Crystal, Symmetry, Case, Functional, Result, experiment
Ru2RhCo intermetallic, No. 10, +3.38% shear deformation between [100] and [010], PBE, average DOS within approximately ±0.2 eV of the Fermi level 1.141 states/eV per atom; average Fermi velocity 4.576 10⁵ m/s; strain energy 8.590 meV/atom; τ 6.028 GPa, -
Ge1 Si1 W1, No. 72, -2.4% [010] uniaxial strain, r2SCAN, calculated band gap E_g 0.0 eV, -
MgLiSn intermetallic, No. 216, -, PET-OMat-S (machine-learned potential), "speed of sound (longitudinal, polycrystalline) 3.958 km s⁻¹; polycrystalline shear wave velocity 1.784 km s⁻¹; θ_D^el 214.2 K", -
AlBP2, P-6m2, at 4.5 GPa, PBEsol+D3(BJ), mean atomic volume 14 Å3/atom, -
wurtzite LiI, -, -1.5% biaxial strain parallel to (0001), GW (G₀W₀@PBE), calculated direct band gap 6.399 eV, "LiI (P63mc): optical gap = 6.12 eV (film, exciton spectrum)"
Fe3 O6 Te1, No. 146, -, HSEsol, magnetic moment per atom 0.4 μB/atom, -
Ba2ZrTiO6, Fm-3m, "+1.5% biaxial strain in the (001) plane, other dimensions held", GW (G₀W₀@PBE), calculated direct band gap 3.651 eV, -
Al2 As1 N1, No. 8, -, PBEsol, mean atomic volume 15 Å3/atom, -